DFT-PBE predicts that the Cd$_{2}$MgTe$_{3}$ (11-20) surface [P3m1, #156] (9.3 Å thick layer) has a conduction band minimum below the vacuum level of 3.78 eV.
DFT-PBEsol gives InAl$_{2}$B$_{3}$N$_{6}$ [Cm, #8] a cell volume per atom of 9.8 A^3/atom.
DFT (LDA) gives an ultrathin sheet of ZnCl$_{2}$ [R-3m, #166] (thickness of 3 layers) an ionisation energy of 7.97 eV.
r2SCAN+SOC gives the As$_\text{Si}$ defect (next to 2 Si, 4 Ti and 2 Zr) in Ti$_{3}$ZrSi$_{8}$ [Amm2, #38] (site fraction 1/24) an electronic density of states near the Fermi level (within about 0.4 eV) of 0.301 states/eV per atom.
PBE+D3(BJ) predicts that GaS [P-6m2] has a cell volume per atom of 21.7 A^3/atom. When GaS (P63/mmc) is measured, the volume is 21.57 Å³/atom (diffraction).
PET-OMAD-S (machine-learned potential) gives the Bi$_\text{W}$ defect (site 3 of 3) in W$_{3}$TaS$_{8}$ [Pmm2, #25] (site fraction 1/6) (remark: doubtful: it includes the strain energy of another functional's geometry) an energy of substitution of 5.81 eV.
vdW-DF-cx predicts that the ZrTiO$_{4}$ (100) surface [P-42$_{1}$m, #113] (4.8 Å thick layer) has an ionisation energy of 7.53 eV.
MACE-MPA-0 (machine-learned potential) predicts that GaBNSb [Pmn2$_{1}$, #31] has a cell volume per atom of 15.4 A^3/atom.
vdW-DF2 predicts that a sheet of WMoSe3Te [C2/m] (2 layers) has an average electron effective mass of 0.55 mₑ.
rSCAN predicts that normal spinel Fe$_{2}$ZnO$_{4}$ (remark: not the ground state) has a magnetic moment per atom of 1.43 μ_B/atom.
DFT-PBEsol predicts that SnSiGeC [Imm2, #44] (remark: doubtful: it includes the strain energy of another functional's geometry) has an energy of mixing ΔE$_{mix}$ (reference states: SnSiGe$_{2}$ and SnSiC$_{2}$, both in space group Imm2) of -35.95 meV atom⁻¹.
PET-MAD-S 1.6 (machine-learned potential) gives the VZrSi (100) surface [P4/nmm, #129] (7.4 Å thick layer) a surface energy σ of 2.57 J/m².